Nb3Se2 (space group No. 139), two-dimensional crystal, 1 layer by HSE06+D3(BJ) → computed E_gap 0.00 eV
CaMgF4 (space group I41md) by GAM → computed E_gap 6.52 eV
Sn2SeSTe2 (space group No. 6) by HSEsol → computed E_gap 0.00 eV
(11-20) Ca2SnTe3 surface (space group No. 164), 13.4 Å film by HSE → computed E_gap 1.70 eV
magnesium molybdate (space group No. 15), two-dimensional crystal, 2 layers by LDA → computed E_gap 3.15 eV; vs measured: bulk MgMoO4 (C2/m): band gap 4.97 eV (single crystal, optical absorption edge)
Nb6MoW (space group No. 65) by SOGGA → computed E_gap 0.00 eV
Sc4FeCo3, film, in (100) orientation,, about 9 Å thick ({110} on the underlying cubic axes), with Ir for the outermost Co by HSE → computed E_gap 0.00 eV
Ir5Cu2 (space group No. 71) by HSE → computed E_gap 0.00 eV
(100) K2TlPO4 surface (space group No. 44), 14.2 Å film by HSE → computed E_gap 3.62 eV
(001) VSnS4 surface (space group No. 14), 9.3 Å film by vdW-DF-cx → computed E_gap 0.00 eV
WMoGe2, film, in (11-20) orientation,, about 10 Å thick by HSE → computed E_gap 0.00 eV
Sc4RhPd2Ga (space group R-3m), (10-10) surface, 4.0 Å film by GGA-PBEsol → computed E_gap 0.00 eV
SrZnBiH (space group P3m1), (11-20) surface, 13.5 Å film by HSE → computed E_gap 1.75 eV
(001) Nb2Sn surface (space group No. 139), 9.1 Å film by HISS → computed E_gap 0.00 eV
CsNaCuP (space group No. 11) by GW (G0W0 from HSE06) → computed E_gap 1.55 eV
GaAlN2 (space group No. 8) by HSE06@PBE → computed E_gap 4.27 eV
(110) WCo2Al surface (space group No. 123), 3.8 Å film by WC → computed E_gap 0.00 eV
(11-20) ScAuIn surface (space group No. 187), 4.7 Å film by LDA → computed E_gap 0.00 eV
YIrZn (space group Cmcm), (100) surface, 6.2 Å film by HSE → computed E_gap 0.00 eV
CuMnBiSe3 (space group P21/m), (010) surface, 3.9 Å film by HISS (remark: not the ground state) → computed E_gap 1.90 eV
CoNi2Al2, film, in (001) orientation,, about 7 Å thick (on the ordered crystal's own axes) by HSE → computed E_gap 0.00 eV
Pd7Ni5, film, in (100) orientation,, about 11 Å thick, with Cu for the outermost Ni by GGA-PBEsol → computed E_gap 0.00 eV
Tl3CdBi (space group No. 11) by LDA → computed E_gap 0.00 eV
NiCuAg5Zn (space group Pmmm) by PBEsol+DMFT → computed E_gap 0.00 eV